First-principles data

| Formula | Symmetry | Case | experimental value | Functional | Remark | Result |
|---|---|---|---|---|---|---|
| TiAg2Au intermetallic | Fmmm | - | - | r²SCAN | - | net magnetic moment 0.32 μB/atom |
| CdZn3Se2Te2 | R3m | +0.75% uniaxial strain along [11-20] | - | Stillinger-Weber (force field) | - | energy relative to the unstrained cell 0.340 meV/atom; uniaxial stress, positive in tension 0.541 GPa |
| Sn4SSe3 | Pmmm | - | - | PBEsol | - | lowest optical phonon at the zone centre (negative if imaginary) -61.17 cm⁻¹ |
| IMnO2Sb | P21/m | - | - | AM05+U | not the ground state | net magnetic moment 1.00 μB/atom |
| ordered Cs0.5Li0.5I | P4/nmm | - | - | HSE06 | - | theoretical band gap 4.45 eV |
| ordered K0.25Rb0.75ClF | Amm2 | - | - | PET-MAD-S 1.6 (machine-learned potential) | - | shear modulus (Hill average) 8.25 GPa; Young's modulus (Hill average) 22.17 GPa; highest zone-centre vibration of the computed cell 441.5 cm⁻¹; energy of mixing from RbClF and KClF in the I4/mmm structure 4.372 meV/atom; Poisson's ratio (Hill average) 0.344; longitudinal speed of sound in a polycrystal 3.429 km/s |
| scandium gallium oxide ScGa3O6 | P-6m2 | - | - | PBEsol | - | volume 10.9 Å³/atom |
| calcium thorium telluride Ca2ThTe4 | Cmmm | - | - | HSE06 | - | theoretical band gap 2.03 eV |
| Br3ClOTlV | P1 | - | - | LDA | - | volume 22.5 Å³/atom |
| AlAs4BGa2 | R3m | - | - | PET-MAD-S 1.6 (machine-learned potential) | - | volume 20.4 Å³/atom |
| Ag8In intermetallic | I4/mmm | - | - | PET-OMat-S (machine-learned potential) | without LO-TO splitting | highest zone-center phonon frequency 135 cm-1 |
| Ba2SrCaAg | P4/mmm | - | - | r²SCAN | - | volume 51.7 Å³/atom |
| rubidium iodate | Pmn21 | - | RbIO3 (R3m): optical gap 4.0 eV (at an unstated temperature) | PBE0-1/3+SOC | - | theoretical smallest direct gap 5.458 eV |
| platinum aluminum silicide PtAlSi | P4/nmm | - | - | PBEsol | - | lowest optical phonon at the zone centre (negative if imaginary) 99.63 cm⁻¹; resistivity from phonons at 300 K (in the basal plane) 11.73 μΩ cm; resistivity from phonons at 300 K (along c) 19.17 μΩ cm; electron-phonon coupling constant λ 0.552; electrons' mean free path at 300 K 8.654 nm |
| TiNbMoCu | F-43m | -1% biaxial strain in the (001) plane | - | HSEsol | - | lowest optical phonon at the zone centre (negative if imaginary) 175.9 cm⁻¹ |
| Nb2VRh | P4/mmm | - | - | RPA@r2SCAN | - | formation energy -0.24 eV/atom |